When ZrGeO4 [I-4m2, No. 119] is calculated with LDA, the G_H is 56.45 GPa, the E_VRH is 154.2 GPa, the elastic constant C11 is 330.7 GPa, the elastic constant C12 is 106.8 GPa and the elastic constant C13 is 145.4 GPa.

We ran SevenNet-l3i5 (machine-learned potential) on HfZrN2 [C2/m, No. 12] (C2/m order) and found that its G_H is 122.3 GPa, its E_VRH is 316.3 GPa, its maximum zone-centre phonon frequency ω_max of the modelled cell is 487.8 1/cm, its E − E(C2 ordering) is -0.013 meV per atom, its Voigt-Reuss-Hill Poisson ratio ν_VRH is 0.293 and its longitudinal wave velocity of the polycrystalline aggregate is 6.355 km/s.

We ran PET-OMAD-S (machine-learned potential) on ZrNb2CN2 [P3m1, No. 156] and found that its G_H is 131.4 GPa, its E_VRH is 338.4 GPa, its elastic constant C11 is 432.8 GPa, its elastic constant C12 is 151.7 GPa, its elastic constant C13 is 209.0 GPa and its elastic constant C33 is 381.9 GPa.

When Zr4AlN3 [P6_3/mmc, No. 194] is calculated with PET-OMat-S (machine-learned potential), the G_H is 108.5 GPa, the E_VRH is 268.8 GPa, the elastic constant C11 is 314.6 GPa, the elastic constant C12 is 104.3 GPa, the elastic constant C13 is 101.8 GPa and the elastic constant C33 is 293.6 GPa.

When GeO2 (P42/mnm) is measured, the shear modulus is 150.9 GPa (rutile, 293 K, Hill average of single-crystal elastic constants, ultrasonic pulse), the Young's modulus is 378 GPa (tetragonal, isotropic average), the C11 is 337.2 GPa (single crystal, ultrasonics), the C12 is 188.2 GPa (rutile structure, 298 K), the C13 is 187.4 GPa (rutile structure, 298 K) and the C33 is 599.4 GPa (single crystal, ultrasonics). We ran SevenNet-0 (machine-learned potential) on rutile GeO2 [P4_2/mnm, No. 136] and found that its G_H is 115.0 GPa, its E_VRH is 288.5 GPa, its elastic constant C11 is 256.7 GPa, its elastic constant C12 is 134.7 GPa, its elastic constant C13 is 148.7 GPa and its elastic constant C33 is 443.4 GPa.

We ran PET-MAD-S 1.6 (machine-learned potential) on Cd5Mg5S2Se8 [Cm] and found that its G_H is 16.99 GPa and its E_VRH is 45.78 GPa.

We ran SevenNet-l3i5 (machine-learned potential) on CaZnO2 [P-4m2] and found that its G_H is 20.66 GPa, its E_VRH is 57.60 GPa, its elastic constant C11 is 150.2 GPa, its elastic constant C12 is 64.59 GPa, its elastic constant C13 is 86.37 GPa and its elastic constant C33 is 85.21 GPa.

We ran MACE-MPA-0 (machine-learned potential) on Pb2HfRuO6 [C2/m, No. 12] and found that its G_H is 57.04 GPa and its E_VRH is 152.9 GPa.

When CsCl-type VRu is calculated with PET-OMat-S (machine-learned potential), the G_H is 68.56 GPa, the E_VRH is 186.8 GPa, the elastic constant C11 is 285.0 GPa, the elastic constant C12 is 197.5 GPa, the elastic constant C44 is 92.66 GPa and the Voigt-Reuss-Hill Poisson ratio ν_VRH is 0.363.

We ran MACE-MPA-0 (machine-learned potential) on CoNiSiS4 [Cm, No. 8] and found that its G_H is 33.72 GPa and its E_VRH is 87.27 GPa.

We ran PET-OMat-S (machine-learned potential) on PtRuNi2Si4 [Pm, No. 6] and found that its G_H is 86.21 GPa and its E_VRH is 223.2 GPa.

We ran PET-OMAD-S (machine-learned potential) on PbSn2SSe2 [P3m1, No. 156] and found that its G_H is 23.32 GPa, its E_VRH is 61.03 GPa, its elastic constant C11 is 85.01 GPa, its elastic constant C12 is 31.04 GPa, its elastic constant C13 is 45.29 GPa and its elastic constant C33 is 65.28 GPa.

Experimentally, SiC (6H, P63mc) has a Young's modulus of 450 GPa (approximate value). Experimentally, SiC (phase not stated) has a shear modulus of 169 GPa (296 K, listed among synthetic fibers). When wurtzite SiC is calculated with LDA, the G_H is 198.3 GPa, the E_VRH is 461.9 GPa, the elastic constant C11 is 531.0 GPa, the elastic constant C12 is 108.7 GPa and the elastic constant C13 is 52.09 GPa.

When In3GaSb4 [Pmm2, No. 25] is calculated with PBEsol, the G_H is 21.63 GPa, the E_VRH is 55.86 GPa, the Voigt-Reuss-Hill Poisson ratio ν_VRH is 0.291, the Vickers hardness predicted by an empirical model is 3.267 GPa, the longitudinal wave velocity of the polycrystalline aggregate is 3.602 km/s and the transverse acoustic velocity v_T in polycrystalline form is 1.956 km/s.

When zinc-blende ScN [F-43m, No. 216] is calculated with PBE, the G_H is 45.07 GPa, the E_VRH is 122.1 GPa, the total energy with respect to the NaCl-type structure is 303.2 meV per atom, the Voigt-Reuss-Hill Poisson ratio ν_VRH is 0.355 and the longitudinal wave velocity of the polycrystalline aggregate is 7.752 km/s.

We ran PET-OMat-S (machine-learned potential) on NaPtGe3 [I4mm, No. 107] and found that its G_H is 13.21 GPa, its E_VRH is 37.14 GPa, its elastic constant C11 is 69.69 GPa, its elastic constant C12 is 55.22 GPa, its elastic constant C13 is 64.04 GPa and its elastic constant C33 is 108.6 GPa.

Experimentally, CdTe (F-43m) has a shear modulus of 14.2 GPa, a Young's modulus of 37 GPa (zincblende), a C11 of 53.3 GPa (cubic, single crystal, 300 K, ultrasonic or resonance frequency), a C12 of 36.8 GPa (cubic, single crystal), a C44 of 20.61 GPa (zinc blende, 77 K) and a Poisson's ratio of 0.41 (zincblende). We ran PET-OMat-S (machine-learned potential) on sphalerite-type CdTe and found that its G_H is 12.74 GPa, its E_VRH is 33.99 GPa, its elastic constant C11 is 44.14 GPa, its elastic constant C12 is 29.20 GPa, its elastic constant C44 is 18.21 GPa and its Voigt-Reuss-Hill Poisson ratio ν_VRH is 0.334.

In the lab, Cu (Fm-3m) shows a shear modulus of 46 GPa (fcc), a Young's modulus of 124 GPa (fcc), a C11 of 170 GPa (single crystal, 300 K, ultrasonic pulse-echo), a C12 of 124.9 GPa (0 K, adiabatic), a C44 of 75.8 GPa (fcc, single crystal, listed beside 0 K calculations) and a Poisson's ratio of 0.35 (annealed). When fcc Cu is calculated with EAM (force field), the G_H is 47.95 GPa, the E_VRH is 128.9 GPa, the elastic constant C11 is 170.0 GPa, the elastic constant C12 is 121.8 GPa, the elastic constant C44 is 75.80 GPa and the Voigt-Reuss-Hill Poisson ratio ν_VRH is 0.344.

When Ga4AlIn3P8 [R3m, No. 160] is calculated with LDA, the G_H is 43.90 GPa, the E_VRH is 111.6 GPa, the elastic constant C11 is 145.4 GPa, the elastic constant C12 is 50.64 GPa and the elastic constant C13 is 44.14 GPa.

We ran PET-OMat-S (machine-learned potential) on PtGeSeTe [P4/mmm, No. 123] and found that its G_H is 32.32 GPa, its E_VRH is 85.91 GPa, its elastic constant C11 is 137.9 GPa, its elastic constant C12 is 106.4 GPa, its elastic constant C13 is 22.67 GPa and its elastic constant C33 is 178.3 GPa.

We ran PBE on PbBe3O4 [P-62c] and found that its G_H is 66.05 GPa, its E_VRH is 170.9 GPa, its elastic constant C11 is 258.3 GPa, its elastic constant C12 is 115.2 GPa and its elastic constant C13 is 61.08 GPa.

In the lab, FeSe2 (Pnnm) shows a Debye temperature of 366 K (calorimetric). When marcasite-type FeSe2 is calculated with PET-MAD-S 1.6 (machine-learned potential), the G_H is 90.80 GPa, the E_VRH is 216.3 GPa, the Voigt-Reuss-Hill Poisson ratio ν_VRH is 0.191, the longitudinal wave velocity of the polycrystalline aggregate is 5.765 km/s, the transverse acoustic velocity v_T in polycrystalline form is 3.562 km/s and the elastic-constant Debye temperature T_D is 459.1 K.

When CuZn2O3 [Imm2, No. 44] is calculated with SevenNet-l3i5 (machine-learned potential), the G_H is 21.53 GPa and the E_VRH is 61.05 GPa.

When KLaSn2O6 [Pmm2, No. 25] is calculated with MACE-MPA-0 (machine-learned potential), the G_H is 81.99 GPa, the E_VRH is 207.5 GPa, the Voigt-Reuss-Hill Poisson ratio ν_VRH is 0.266, the longitudinal wave velocity of the polycrystalline aggregate is 6.464 km/s, the transverse acoustic velocity v_T in polycrystalline form is 3.652 km/s and the elastic-constant Debye temperature T_D is 504.0 K.

Measurements on InSb (F-43m) find a shear modulus of 22.1 GPa (isotropic average of measured elastic constants). Measurements on InSb (zincblende, F-43m) find a Young's modulus of 61.9 GPa (isotropic polycrystal average). We ran PET-MAD-S 1.6+D3(BJ) (machine-learned potential) on wurtzite InSb [P6_3mc, No. 186] and found that its G_H is 20.31 GPa, its E_VRH is 52.99 GPa, its elastic constant C11 is 74.58 GPa, its elastic constant C12 is 34.03 GPa, its elastic constant C13 is 25.01 GPa and its elastic constant C33 is 88.83 GPa.

When Sr3NBi [Pm-3m, No. 221] is calculated with PBEsol+D3(BJ), the G_H is 43.42 GPa, the E_VRH is 102.1 GPa, the elastic constant C11 is 115.8 GPa, the elastic constant C12 is 20.76 GPa, the elastic constant C44 is 40.89 GPa and the Voigt-Reuss-Hill Poisson ratio ν_VRH is 0.175.

We ran LDA on Ag2YInS4 [I-4, No. 82] and found that its G_H is 8.96 GPa, its E_VRH is 25.74 GPa, its elastic constant C11 is 71.17 GPa, its elastic constant C12 is 61.47 GPa and its elastic constant C13 is 65.48 GPa.

In the lab, NaCl (Fm-3m) shows a shear modulus of 15.3 GPa (halite), a Young's modulus of 39.96 GPa, a C11 of 49 GPa (NaCl structure, 298 K, adiabatic), a C12 of 12.8 GPa (cubic, single crystal, 298 K, adiabatic) and a C44 of 12.78 GPa (single crystal, 270 K). When halite (NaCl) is calculated with PBE, the G_H is 14.27 GPa, the E_VRH is 35.65 GPa, the elastic constant C11 is 47.26 GPa, the elastic constant C12 is 11.87 GPa and the elastic constant C44 is 12.36 GPa.

When CuCoPtNi [Pmmm, No. 47] is calculated with EAM (force field), the G_H is 58.59 GPa and the E_VRH is 159.3 GPa.

When CdI2-type ZrSe2 is calculated with rVV10, the G_H is 22.60 GPa, the E_VRH is 55.91 GPa, the energy relative to the P21/c phase is -88.44 meV per atom and the Voigt-Reuss-Hill Poisson ratio ν_VRH is 0.237.

We ran PET-OMAD-S (machine-learned potential) on Ag6ZnAl [P4/mmm, No. 123] and found that its G_H is 33.43 GPa, its E_VRH is 91.11 GPa, its elastic constant C11 is 136.6 GPa, its elastic constant C12 is 97.26 GPa, its elastic constant C13 is 97.81 GPa and its elastic constant C33 is 136.4 GPa.

We ran PET-OMat-S (machine-learned potential) on Mn5FeSn2 [Amm2, No. 38] and found that its G_H is 58.57 GPa and its E_VRH is 149.8 GPa.